Computed values

When TaSi in Cmmm, no. 65 is calculated with GGA-PBE, the v$_{t}$ (polycrystal) is 2.848 km s⁻¹ and the Debye temperature Θ$_{D}$ from the average sound velocity is 376.2 K.
We ran MACE-MPA-0 (machine-learned potential) on lithium indium ditelluride in Imma, no. 74 and found that its v$_{t}$ (polycrystal) is 1.592 km s⁻¹ and its Debye temperature Θ$_{D}$ from the average sound velocity is 174.2 K.
Experimentally, SnTe (Fm-3m) has a transverse speed of sound of 1838 m/s and a Debye temperature of 130 K (calorimetric, thermodynamic Debye temperature). We ran GGA-PBEsol on rocksalt tin monotelluride in Fm-3m, no. 225 and found that its v$_{t}$ (polycrystal) is 2.184 km s⁻¹ and its Debye temperature Θ$_{D}$ from the average sound velocity is 229.1 K.
We ran PET-OMat-S (machine-learned potential) on TiMoN2 in P3m1 and found that its v$_{t}$ (polycrystal) is 4.989 km s⁻¹ and its Debye temperature Θ$_{D}$ from the average sound velocity is 767.2 K.
We ran GGA-PBEsol on MgHg$_{5}$Se$_{3}$Te$_{3}$ in P3m1, no. 156 (using the MgCd$_{5}$Se$_{3}$Te$_{3}$ cell parameters) (remark: doubtful: the k-mesh, or the interpolation on it, may be too coarse) and found that its v$_{t}$ (polycrystal) is 1.197 km s⁻¹ and its Debye temperature Θ$_{D}$ from the average sound velocity is 128.6 K.
As measured, SiC (P63mc) has a Debye temperature of 1200 K (6H, 300 K). As measured, SiC (phase not stated) has a transverse speed of sound of 7.8 km/s (ceramic, armour-grade tile, density 3.154 g/cm3, ultrasonic). When 6H-carborundum (P63mc starting geometry) is calculated with GGA-PBEsol, the v$_{t}$ (polycrystal) is 7.594 km s⁻¹ and the Debye temperature Θ$_{D}$ from the average sound velocity is 1141 K.
When Ga$_{2}$AlAs$_{3}$ in I-4m2, no. 119 is calculated with GGA-PBE, the v$_{t}$ (polycrystal) is 2.974 km s⁻¹ and the Debye temperature Θ$_{D}$ from the average sound velocity is 341.7 K.
When ordered Ta$_{0.5}$Nb$_{0.5}$C in Imma, no. 74 is calculated with PET-MAD-S 1.6 (machine-learned potential), the v$_{t}$ (polycrystal) is 3.467 km s⁻¹ and the Debye temperature Θ$_{D}$ from the average sound velocity is 512.7 K.
When ordered AlAs$_{0.75}$Sb$_{0.25}$ in P3m1, no. 156 is calculated with GGA-PBEsol, the v$_{t}$ (polycrystal) is 2.994 km s⁻¹ and the Debye temperature Θ$_{D}$ from the average sound velocity is 342.2 K.
We ran GFN1-xTB (tight binding) on ordered Sn$_{0.2}$Si$_{0.8}$C in Imm2, no. 44 and found that its v$_{t}$ (polycrystal) is 5.394 km s⁻¹ and its Debye temperature Θ$_{D}$ from the average sound velocity is 786.6 K.
We ran GGA-PBEsol on NaLiGa$_{2}$Se$_{4}$ in C222$_{1}$, no. 20 and found that its v$_{t}$ (polycrystal) is 1.469 km s⁻¹ and its Debye temperature Θ$_{D}$ from the average sound velocity is 167.1 K.
When YVAl$_{6}$ in Cmcm, no. 63 (Amm2 site ordering, fraction of unlike pairs = 100%) is calculated with PET-OMAD-S (machine-learned potential), the v$_{t}$ (polycrystal) is 4.062 km s⁻¹ and the Debye temperature Θ$_{D}$ from the average sound velocity is 523.8 K.
When ZrW in Cmmm, no. 65 is calculated with GGA-PBEsol, the v$_{t}$ (polycrystal) is 1.964 km s⁻¹ and the Debye temperature Θ$_{D}$ from the average sound velocity is 252.0 K.
Experiment gives Fe (Im-3m) a transverse speed of sound of 3200 m/s and a Debye temperature of 453 K (calorimetric, fitted to heat capacity curve). We ran GGA-PBE on fcc elemental iron (remark: not the ground state) and found that its v$_{t}$ (polycrystal) is 4.002 km s⁻¹ and its Debye temperature Θ$_{D}$ from the average sound velocity is 601.8 K.
We ran PET-MAD-S 1.6 (machine-learned potential) on CsRbSCl$_{6}$ in P4/nmm, no. 129 and found that its v$_{t}$ (polycrystal) is 1.728 km s⁻¹ and its Debye temperature Θ$_{D}$ from the average sound velocity is 185.7 K.
When fluorite-type PtSn$_{2}$ is calculated with r²SCAN (remark: doubtful), the v$_{t}$ (polycrystal) is 1.619 km s⁻¹ and the Debye temperature Θ$_{D}$ from the average sound velocity is 191.9 K.
When Ge2SiN4 in Cc is calculated with GGA-PBEsol, the v$_{t}$ (polycrystal) is 4.721 km s⁻¹ and the Debye temperature Θ$_{D}$ from the average sound velocity is 710.1 K.
When Al$_{3}$P$_{2}$As in I-4m2, no. 119 is calculated with rev-vdW-DF2, the v$_{t}$ (polycrystal) is 4.000 km s⁻¹ and the Debye temperature Θ$_{D}$ from the average sound velocity is 475.5 K.
When stannite-type AZTS is calculated with r²SCAN, the v$_{t}$ (polycrystal) is 1.938 km s⁻¹ and the Debye temperature Θ$_{D}$ from the average sound velocity is 228.9 K.
In the lab, InP (zincblende, F-43m) shows a transverse speed of sound of 3.103 km/s (300 K, one of two shear modes) and a Debye temperature of 420 K (273 K, calorimetric). We ran GGA-PBEsol on wurtzite InP in P63mc and found that its v$_{t}$ (polycrystal) is 2.588 km s⁻¹ and its Debye temperature Θ$_{D}$ from the average sound velocity is 292.6 K.
We ran Stillinger-Weber (force field) on Zn$_{4}$Te$_{2}$SSe in P1, no. 1 and found that its v$_{t}$ (polycrystal) is 2.504 km s⁻¹ and its Debye temperature Θ$_{D}$ from the average sound velocity is 285.9 K.
When ordered AlP$_{0.6}$As$_{0.4}$ in I-4m2, no. 119 is calculated with GGA-PBEsol, the v$_{t}$ (polycrystal) is 3.842 km s⁻¹ and the Debye temperature Θ$_{D}$ from the average sound velocity is 458.6 K.
We ran LDA on titanium monosilicide in Cmmm, no. 65 and found that its v$_{t}$ (polycrystal) is 3.738 km s⁻¹ and its Debye temperature Θ$_{D}$ from the average sound velocity is 519.4 K.
When Si (Ia-3) is measured, the Debye temperature is 517 K (polycrystal, calorimetric, low-temperature heat capacity). When Si (Fd-3m) is measured, the transverse speed of sound is 5.34 km/s. We ran LDA on elemental silicon-III and found that its v$_{t}$ (polycrystal) is 5.065 km s⁻¹ and its Debye temperature Θ$_{D}$ from the average sound velocity is 639.8 K.